Calculated properties

bridgmanite (MgSiO3) / DFT-r2SCAN / ε∞ (r2SCAN) 3.18; vs measured: MgSiO3 (Pbca): electronic permittivity = 2.76 (along a, 60 K, polarised infrared reflectance)
SnGa6Te10 (C2, monoclinic) / DFT-r2SCAN / ε∞ (r2SCAN) 9.79